## trigonal Fe₂Co₅Pt₃ [P3m1]
EAM (force field) results
mean atomic volume: 12.5 Å³/atom

## Mn [Im-3m]
CHGNet 0.3.0 (machine-learned potential) results
mean atomic volume: 10.9 Å³/atom
experiment: Mn (I-43m): volume = 12.21 Å³/atom (298 K, diffraction)

## tetragonal RuPd [P4/mmm]
PBE results
mean atomic volume: 14.6 Å³/atom

## rhombohedral ordered Mg₀.₅Zn₀.₅O [R3m], at 4 GPa
PBE results
mean atomic volume: 12.1 Å³/atom

## orthorhombic Ti₄CN₃ [Cmmm], -1% biaxial strain in the (100) plane
PBE results
mean atomic volume: 9.6 Å³/atom

## rhombohedral GaBPAs [R3m]
LDA results
mean atomic volume: 16.4 Å³/atom

## orthorhombic PdNiGe₂ [Pmn2₁], +2.4% uniaxial strain along [010]
PET-OMat-S (machine-learned potential) results
mean atomic volume: 15.3 Å³/atom

## orthorhombic KMgVF₆ [Imma]
PBE+U results
mean atomic volume: 15.8 Å³/atom

## rhombohedral ordered Ge₀.₅Sn₀.₅S₀.₅Se₀.₅ [R3m], at 2 GPa
vdW-DF-cx results
mean atomic volume: 23.1 Å³/atom

## tetragonal ordered Ba₀.₅Sr₀.₅HfO₃ [P4/mmm], +2% biaxial strain in the (001) plane
PBE results
mean atomic volume: 15.1 Å³/atom

## tetragonal ordered Hf₀.₂₅Zr₀.₇₅O₂ [P4̄m2]
PBEsol results
mean atomic volume: 11.0 Å³/atom

## Ge3N4 [P31c], -0.5% biaxial strain in the (0001) plane
PET-OMat-S (machine-learned potential) results
mean atomic volume: 12.7 Å³/atom